Computed values

- monoclinic Ga5As4Sb (space group Cm): optB88-vdW (remark: doubtful: it includes the strain energy of another functional's geometry) ΔH_f -0.28 eV per atom
- tetragonal Ga5P2Sb3 (space group I-4m2), constrained to the Al5P2Sb3 lattice: PET-OMat-S+D3(BJ) (machine-learned potential) softest optical mode frequency at q = 0 (negative if unstable) 45.36 cm-1
- rhombohedral VLa2CaO6 (space group R-3): PBEsol+DMFT calculated bandgap 0.64 eV
- VPd2Cu (space group P4/mmm): PBEsol+DMFT largest persistent d-electron local moment in the paramagnet 0.799 μ_B, largest equal-time local magnetic moment of any d shell 2.122 μ_B, m*/m_band 1.501
- tetragonal InZnTiHf (space group P4mm): PBEsol electronic density of states near the Fermi level (within about 0.2 eV) 0.962 states/eV per atom, average electron speed at the Fermi level 2.622 10⁵ m/s, arithmetic mean of the Voigt and Reuss shear moduli 52.22 GPa, VRH Young's modulus 135.8 GPa, C11 162.9 GPa, C12 84.85 GPa
- tetragonal Ga2ZnIr3 (space group P4/mmm): HSE06 C33 374.1 GPa, C44 111.6 GPa, ν (Hill average) 0.302, isotropic aggregate V_P 4.961 km/s, polycrystalline transverse sound velocity 2.640 km/s, Debye characteristic temperature from elastic data 367.2 K
- In3Ga2P4As (space group Imm2): DD-r2SCANH calculated bandgap 1.43 eV
- orthorhombic Be3CdSeTe3 (space group Amm2): HSE06 electron effective mass 0.23 m₀
- Ca3Tl3Se2SCl3 (space group Cm): rVV10 (remark: doubtful) electron effective mass 1.23 m₀
- monoclinic ZrTe3 (space group P21/m): LDA atomic volume 28.1 Å3/atom; vs measured: volume = 28.95 Å³/atom (293 K, diffraction)
- tetragonal W2S (space group P4/nmm), constrained to the Nb2S lattice: M06-SX calculated bandgap 0.00 eV
- rhombohedral Al3CuNbTa (space group R3m), +2% strain along [1-100], no Poisson relaxation: PET-MAD-S 1.6 (machine-learned potential) softest optical mode frequency at q = 0 (negative if unstable) 108.2 cm-1
- monoclinic PbNa2K2O4 (space group C2/m): evGW0@r2SCAN calculated bandgap 2.39 eV
- Cd2Si2Bi3Sb (space group C2): PBEsol arithmetic mean of the Voigt and Reuss shear moduli 17.77 GPa, VRH Young's modulus 46.36 GPa, ν (Hill average) 0.305, isotropic aggregate V_P 3.081 km/s, polycrystalline transverse sound velocity 1.633 km/s, Debye characteristic temperature from elastic data 171.0 K
- monoclinic Co3FeCa2Si2P2 (space group C2): HSE06 atomic volume 14.1 Å3/atom
- Sr6Te2S3Se (space group C2): MS0 (remark: doubtful: it includes the strain energy of another functional's geometry) ΔH_f -2.14 eV per atom